Simulation summary

- As2 Br2 Pt1 Ta1 (Pm, no. 6): DFT (LDA) electronic density of states near the Fermi level (within about 0.2 eV) 0.370 states/eV per atom
- ordered CdSe₀.₅Te₀.₅ (P4̄m2, no. 115), (001) plane strained biaxially by +2%: optB88-vdW volume 33.4 Å³ per atom
- lithium niobium oxide (Li₃NbO₈) (I4̄2m, no. 121): DFT-PBEsol lowest zone-center optical phonon frequency (negative if imaginary) -57.86 cm-1, ⟨ε_∞⟩ 3.224, long-wavelength refractive index n_∞ averaged over polarisation directions 1.796, signed birefringence (n_ε − n_ω) 0.028
- CoNiB (Ima2): DFT-r2SCAN (remark: doubtful: it includes the strain energy of another functional's geometry) E_f -0.20 eV per atom
- lithium strontium hafnium germanide (Li₂SrHfGe₂) (P6̄2m, no. 189), ε_[112̄0] = -1.2%, uniaxial: PET-MAD-S 1.6+D3(BJ) (machine-learned potential) energy relative to the unstrained structure 0.762 meV per atom, σ_uniaxial (tensile > 0) -1.070 GPa
- ordered Mg₀.₅Zn₀.₅O (R3̄m, no. 166), (0001) plane strained biaxially by +2.4%: DFT-PBEsol lowest zone-center optical phonon frequency (negative if imaginary) 153.3 cm-1, ⟨ε_∞⟩ 4.132, long-wavelength refractive index n_∞ averaged over polarisation directions 2.033, signed birefringence (n_ε − n_ω) -0.037
- ordered W₀.₅Mo₀.₅ (Cmmm, no. 65): SevenNet-l3i5 (machine-learned potential) E_f -0.04 eV per atom
- GeSi11 (Pmm2), +1% uniaxial strain along [010]: Tersoff (force field) volume 20.3 Å³ per atom
- vanadium manganese cobalt arsenide (V₂MnCoAs₂) (R3m, no. 160), (112̄0) plane strained biaxially by -4.5%: PET-OMat-S (machine-learned potential) volume 13.4 Å³ per atom
- molybdenum tin sulfide (MoSn₄S₁₀) (P3̄m1, no. 164), 6 GPa: rVV10 volume 20.1 Å³ per atom
- zinc-blende boron phosphide: rVV10 calculated bandgap energy 1.40 eV [measured: band gap = 2.0 eV (298 K)]
- Ge1 O8 Si2 Zr1 (I4̄m2, no. 119): DFT-PBE effective mass of electrons 0.37 m0
- rock-salt MgS (Fm-3m), +3% biaxial strain in the (001) plane, other dimensions held: GW (G0W0@PBE) calculated bandgap energy 3.92 eV
- ordered Zr₀.₇₅Ti₀.₂₅Zn₂ (R3m, no. 160): DFT-r2SCAN electronic density of states near the Fermi level (within about 0.4 eV) 0.968 states/eV per atom
- BiPd intermetallic (R3̄m, no. 166): WC electronic density of states near the Fermi level (within about 0.2 eV) 0.461 states/eV per atom, average Fermi velocity 8.947 10⁵ m/s
- Nb1 O4 Sb1 (Cmmm, no. 65): TPSS (remark: doubtful: it includes the strain energy of another functional's geometry) E_f -1.97 eV per atom
- yttrium chloride, two-dimensional structure, +0.75% in-plane biaxial strain: DFT-PBE average nearest-neighbor distance ⟨d_NN⟩ 2.660 Å, out-of-plane distance between the outermost atoms 2.996 Å, shortest bond length from Cl to its first coordination sphere 2.660 Å, first-shell Cl bond distance (max.) 2.660 Å
- barium lead titanium oxide (BaPbTi₂O₆) (Pmm2, no. 25): DFT (LDA) (remark: doubtful: it includes the strain energy of another functional's geometry) E_f -3.07 eV per atom
- tetragonal ZrOS (P4/nmm), -1.2% biaxial strain in the (110) plane: DFT-PBEsol volume 13.2 Å³ per atom [measured: unstrained ZrOS (P213): volume = 15.40 Å³/atom (diffraction)]
- ordered InSe₀.₇₅S₀.₂₅ (R3m, no. 160), -2.4% biaxial strain parallel to (0001), zero out-of-plane strain: r2SCAN+D3(BJ) reciprocal of the direction-averaged inverse hole effective mass 0.238 m0
- zircon-type lutetium orthovanadate (I4₁/amd, no. 141): DFT-PBEsol reciprocal of the direction-averaged inverse hole effective mass 5.755 m0
- magnesium germanium nitride (R3̄m, no. 166), (0001) plane strained biaxially by -1%: DFT-r2SCAN ⟨ε_∞⟩ 5.674, long-wavelength refractive index n_∞ averaged over polarisation directions 2.382, signed birefringence (n_ε − n_ω) -0.174
- K2CuFeBr6 (P4/mmm): DFT-PBEsol total magnetic moment per atom 0.43 μB/atom
- CoAgCu intermetallic (Imm2, no. 44), 3 GPa: DFT-PBEsol volume 12.7 Å³ per atom
- Cr3 Ge1 Na3 O8 (P2/m, no. 10), ε_[010] = -1%, uniaxial: PET-OMat-S (machine-learned potential) energy relative to the unstrained structure 0.937 meV per atom, σ_uniaxial (tensile > 0) -2.627 GPa
- LaPt5 (P6/mmm), +1.6% uniaxial strain along [1-100]: PET-OMAD-S (machine-learned potential) volume 18.5 Å³ per atom [measured: unstrained LaPt5 (P6/mmm): volume = 18.42 Å³/atom (diffraction)]
- stishovite (SiO2) (P42/mnm): rigid-ion Morse (force field) Voigt–Reuss–Hill shear modulus 144.5 GPa, Young's modulus (Voigt–Reuss–Hill average) 373.0 GPa, elastic stiffness coefficient c11 458.1 GPa, elastic stiffness coefficient c12 127.2 GPa, elastic stiffness coefficient c13 247.6 GPa, elastic stiffness coefficient c33 601.7 GPa [measured: shear modulus = 220 GPa (ultrasonic sound velocities), Young's modulus = 536.2 GPa (stishovite), C11 = 453 GPa (stishovite (rutile structure), 298 K), C12 = 211 GPa (stishovite (rutile structure), 298 K), C13 = 203 GPa (stishovite (rutile structure), 298 K), C33 = 776 GPa (stishovite (rutile structure), 298 K)]
- Ni₃Pd intermetallic (P6̄m2, no. 187): PET-OMat-S (machine-learned potential) (remark: without LO-TO splitting) ω_max(Γ) 277 cm-1
- Ca2 F3 N3 Ru2 (Fmm2, no. 42): DFT-PBE electronic density of states near the Fermi level (within about 0.2 eV) 0.186 states/eV per atom
- hafnium tin sulfide (HfSnS₄) (P3̄m1, no. 164): DFT-r2SCAN calculated bandgap energy 1.39 eV
- molybdenum vanadium sulfide (MoVS₄) (P6̄m2, no. 187): DFT-PBEsol electronic density of states near the Fermi level (within about 0.2 eV) 0.377 states/eV per atom, spin polarisation in the vicinity of the Fermi level -27.60 %, largest local magnetic moment (spin contribution) 0.661 μB
- yttrium lutetium chloride (YLuCl₆) (C2, no. 5), ε_[100] = +1%, uniaxial: rev-vdW-DF2 volume 28.7 Å³ per atom